[r2SCAN meta-GGA] SnTa2O6 (P31m, no. 157): E_f = -2.6 eV/atom
[r2SCAN+rVV10] Lu3Pd4 (R-3, no. 148), (10-10) facet: workfunction = 3.6 eV
[r2SCAN meta-GGA] Mn2InN (P63/mmc, no. 194): highest magnetic moment on any atom = 3.43 μB, saturation magnetisation μ_0M_s = 0.00 T, modulus of the electron spin polarization P(EF) = 0.00 %, ferromagnetic stabilization energy relative to the lowest competing magnetic order = -256 meV per magnetic atom
[r2SCAN meta-GGA] Sc3N2H3 (R-3m, no. 166): shear modulus = 131 GPa, Young's modulus of elasticity = 314 GPa
[r2SCAN meta-GGA] HfWC2 (I41/amd): incompressibility = 313 GPa
[r2SCAN+rVV10] PbThO4 (Pca21, no. 29), (010) facet (remark: from the mean of two faces 2.5 eV apart; a learned potential puts a cut that couldn't be used 0.11 J/m² lower): semi-local DFT ionization potential (IP) = 6.38 eV, χ (semilocal DFT) = 4.99 eV
[r2SCAN meta-GGA] Zr3Cu4Sn4 (I-42m, no. 121): mass density = 7.16 g/cc, energy above the lowest-energy combination of other phases = 40 meV/atom, atomization energy per atom = 4.45 eV/atom, D(EF) = 0.03 per eV per atom
[r2SCAN meta-GGA] Rb3HoO3 (C2/m): mass density = 4.71 g/cc, energy above the lowest-energy combination of other phases = 56 meV/atom
[r2SCAN+rVV10] Na2Sc6Hf3N6 (P63/mmc, no. 194) (remark: the magnetic order is undecided): highest magnetic moment on any atom = 0.16 μB, saturation magnetisation μ_0M_s = 0.00 T, modulus of the electron spin polarization P(EF) = 0.00 %, ferromagnetic stabilization energy relative to the lowest competing magnetic order = 0.0 meV per magnetic atom
[r2SCAN meta-GGA] ditantalum carbide (Ta2C) (R-3m, no. 166): V/N = 14 Å³/atom; vs experiment: Ta2C (P-3m1): volume = 13.77 Å³/atom (293 K, diffraction)
[the study of adsorption in HSE06 (starting from r2SCAN's structures)] NdCuO3 (Pnma, no. 62), (100) facet: ΔE_H* (HSE06) = -2.59 eV
[r2SCAN+U] FeVO3 (P-1, no. 2): highest magnetic moment on any atom = 3.34 μB, saturation magnetisation μ_0M_s = 0.00 T, ferromagnetic stabilization energy relative to the lowest competing magnetic order = -15 meV per magnetic atom; vs experiment: FeVO3 (phase not stated): saturation moment per atom = 0.03 μB (4.2 K, at 11 kG, weak net moment, vibrating coil magnetometer)
[r2SCAN+rVV10] YBi2O6 (I4/mmm, no. 139), (103) facet: surface energy γ = 0.8 J m-2
[r2SCAN meta-GGA] Cs8HfMo6O24 (C2/m, no. 12): shear modulus = 9 GPa, Young's modulus of elasticity = 25 GPa
[a fit to the RPA's screening (on r2SCAN's bands)] Li6BaCa3P2N8 (P-3m1, no. 164): screening parameter μ = 1.34 Å⁻¹
[r2SCAN meta-GGA] CrB-type scandium monosilicide, (101) facet: workfunction = 4.0 eV